Simulation summary

r²SCAN run on BiHf2KO6 (P4/mmm) finished: bulk modulus K = 180 GPa
r²SCAN+rVV10 run on LaPbAlNbO6 (F-43m) finished: calculated energy gap = 0.00 eV
GGA-PBE run on CoCrO3 (R32) finished: mean atomic volume = 9.2 Å^3/atom
PET-MAD-S 1.6 (machine-learned potential) run on CrB-type CaSi (Cmcm) finished: mean atomic volume = 23.8 Å^3/atom; vs experiment: volume 24.22 Å³/atom (diffraction)
r²SCAN run on C40 CrSi2 (remark: without LO-TO splitting) finished: ω_max(Γ) = 491 cm-1; vs experiment: highest zone-centre phonon 456 cm⁻¹ (the highest Raman-active mode, at 295 K, by Raman spectroscopy, on a single crystal)
GGA-PBE run on Co2Fe3Ni (Cmmm), +1% biaxial strain parallel to (001) finished: magnetic moment = 2.07 Bohr magnetons per atom
PBE+U run on Rb3CrV2O8 (P-3m1) finished: formation enthalpy = -2.36 eV per atom
rev-vdW-DF2 run on I4Zr (P-43m) (remark: doubtful) finished: electron effective mass = 1.81 mₑ
GGA-PBE run on antifluorite K2Te finished: lowest ω_opt(Γ) (< 0 if imaginary) = 101.4 cm-1, average ε_∞ = 3.483
vdW-DF2 run on Ni3PtSiSn (P3m1) finished: density of states N(E) averaged over approximately E_F ± 0.4 eV = 0.515 states/eV per atom
r²SCAN run on ordered Ga0.5Al0.5P (P3m1), uniaxial strain ∥ [11-20]: -3%, transverse dimensions constant finished: static k value = 10.2
GGA-PBE run on V3Sn (P63/mmc), on the lattice of Mn3Sn finished: density of states N(E) averaged over approximately E_F ± 0.2 eV = 1.273 states/eV per atom